Q: What does r²SCAN+rVV10 give for Ca₄BiAs₂ (calcium bismuth arsenide) (space group I-42d)?
A: The elastic tensor component C11 is 78.4 GPa, the elastic tensor component C12 is 31.3 GPa, the elastic tensor component C13 is 21.1 GPa, the elastic tensor component C33 is 103 GPa, the elastic tensor component C44 is 17.5 GPa and the elastic tensor component C66 is 7.4 GPa.

Task: estimate the HSE06 result for NH₄Y(SO₄)₂·H₂O (space group P2₁/c).
Answer: calculated minimum direct band gap 7.60 eV and calculated SOC-corrected band gap 7.60 eV

Q: What does r2SCAN give for TiSn₂O₄ (titanium tin oxide) (space group P4₂/mbc)?
A: The r2SCAN gap without SOC is 1.22 eV.
As measured, TiSn2O4 (P42/mbc) has an optical gap of 1.5 eV (roughly, the onset of the photovoltage, at an unstated temperature, by surface photovoltage spectroscopy, on a powder).

Q: What does r2SCAN give for intermetallic Ba₂RhPt (space group Amm2)?
A: The density of states at the Fermi energy including spin-orbit interaction is 0.56 per eV per atom.

Q: What does r2SCAN give for intermetallic CaPd₂Au (space group P4/mmm)?
A: The hyperbolic window width is 0.00 eV and the avg. Im ε_inter for λ from 800 to 2500 nm is 9.0.

Task: estimate the r²SCAN+rVV10 result for TaNb₂Te₆ (tantalum niobium telluride) (space group C2/m).
Answer: shortest Nb–Te bond length 2.67 Å and shortest Ta–Te bond length 2.82 Å

Q: What does r2SCAN give for MnV₂Se₂S₂ (space group C2/m)?
A: The 300 K effective density of valence-band states N_V is 2.8e+19 per cm³, the energy separation to the next valence band of the same spin is 0.35 eV and the energy separation between the spin-up and spin-down valence-band maxima is 0.08 eV.

Q: What does r²SCAN+rVV10 give for PtTe₂ (platinum telluride) (space group R-3m)?
A: The shear modulus G is 19.2 GPa, the Young's modulus E is 49.6 GPa, the ν is 0.29, the D_calc is 9.19 g/cm³, the bulk modulus −V(∂P/∂V) is 32.5 GPa and the universal elastic anisotropy (A_U) is 4.2.
In the lab, PtTe2 (moncheite, P-3m1) shows a density of 10.16 g/cm³.

Task: estimate the r²SCAN+rVV10 result for La₄SbP₂Se (space group P2/m).
Answer: Fermi-level density of states 0.28 per eV per atom

Q: What does r2SCAN give for Sc8PtAu2 (space group C2/m)?
A: The Sc 3d contribution to N(E_F) in states per eV per Sc atom is 0.39, the Pt 5d contribution to N(E_F) in states per eV per Pt atom is 0.11 and the Au 5d contribution to N(E_F) in states per eV per Au atom is 0.050.

Q: What does r2SCAN give for intermetallic Ti₅TaRh₂ (space group I4/mmm)?
A: The Bader partial charge averaged over Ti sites is 0.97 e, the Bader partial charge averaged over Ta sites is -0.97 e and the Bader partial charge averaged over Rh sites is -1.95 e.

Q: What does r²SCAN+rVV10 give for C13H9NO2 (space group P21)?
A: The Bader partial charge averaged over C sites is 0.24 e, the Bader partial charge averaged over H sites is 0.08 e, the Bader partial charge averaged over O sites is -1.19 e and the Bader partial charge averaged over N sites is -1.39 e.

Q: What does r2SCAN give for intermetallic ScRhAl₅ (space group P4/mmm)?
A: The formation enthalpy is -0.67 eV atom⁻¹.

Task: estimate the r2SCAN result for intermetallic K₃Na₄Hg₄ (space group Immm).
Answer: unscreened intraband plasma energy 2.50 eV, minimum unscreened plasma energy over polarizations 1.76 eV, lowest plasmon energy 3.55 eV, optical transparency window width ΔE above the plasmon 0.23 eV, localized surface plasmon resonance quality factor −ε_1/ε_2 at 633 nm 1.6 and solar absorptance α_s (opaque) 28 %

Task: estimate the HSE06 result for K₃DySc₂Te₆ (potassium dysprosium scandium telluride) (space group C2/m) (remark: 4f levels left out).
Answer: calculated energy gap 1.67 eV

Q: What does r2SCAN give for intermetallic YIrGa₄ (space group Pmma)?
A: The formation enthalpy is -0.61 eV atom⁻¹.

Q: What does r²SCAN+rVV10 give for Ca₂CdSnCl₈ (calcium cadmium tin chloride) (space group P2/m)?
A: The hull distance is 35 meV/atom, the E_coh per atom is 3.67 eV atom⁻¹, the D_calc is 3.02 g/cm³ and the DFT+SOC formation energy is -2.027 eV atom⁻¹.

Q: What does r2SCAN give for TiVMnFe (space group P4mm)?
A: The ħω_p is 4.82 eV, the root-mean-square Fermi velocity is 4.54 ×10⁵ m/s, the ρ_0λ product is 10.8 ×10⁻¹⁶ Ω m², the minimum unscreened plasma frequency is 4.62 eV, the largest intraband plasma frequency is 5.20 eV and the figure of merit ρλ along the optimal transport axis is 10.2 ×10⁻¹⁶ Ω m².

Q: What does r2SCAN give for LaRh₃As₂ (lanthanum rhodium arsenide) (space group C2/m)?
A: The La 5d contribution to N(E_F) in states per eV per La atom is 0.22, the La 4f contribution to N(E_F) in states per eV per La atom is 0.047, the Rh 4d contribution to N(E_F) in states per eV per Rh atom is 0.42, the As 4s contribution to N(E_F) in states per eV per As atom is 0.016 and the As 4p contribution to N(E_F) in states per eV per As atom is 0.17.

Task: estimate the r2SCAN result for intermetallic SrCuAu₄Sn₂ (space group R-3m).
Answer: copper 3d occupation number per atom 9.8, occupied Cu 3d band centre relative to E_F -2.39 eV, gold 5d occupation number per atom 9.7, occupied Au 5d band centre relative to E_F -4.84 eV, tin 5s occupation number per atom 1.7 and occupied Sn 5s band centre relative to E_F -7.49 eV

Q: What does r2SCAN give for Co₃In₂Ge₂ (cobalt indium germanide) (space group C2/m)?
A: The volume per atom is 15.9 Å^3/atom.

Task: estimate the r2SCAN result for La2Rh4CuSb3 (space group P-4m2).
Answer: absorptive part of the interband relative permittivity at 3 eV 11 and absorptive part of the interband relative permittivity at 5 eV 7.3

Task: estimate the r2SCAN result for Cs3Be2PaO6 (space group P-3m1).
Answer: shortest Be–O bond length 1.56 Å, shortest Pa–O bond length 2.20 Å and shortest Cs–O bond length 3.01 Å

Q: What does r2SCAN give for Hf2Ta2Rh (space group I4/mmm)?
A: The hafnium 5d occupation number per atom is 3.0, the occupied Hf 5d band centre relative to E_F is -2.14 eV, the tantalum 5d occupation number per atom is 4.1, the occupied Ta 5d band centre relative to E_F is -1.64 eV, the rhodium 4d occupation number per atom is 8.3 and the occupied Rh 4d band centre relative to E_F is -3.01 eV.